DFT results

formula, symmetry, system, expt., method, V/N [Å3/atom]
Zr₂Ni, I4/mcm, P = 3 GPa, Zr2Ni (I4/mcm) at ambient pressure: volume = 18.47 Å³/atom (diffraction), PET-MAD-S 1.6 (machine-learned potential), 18.0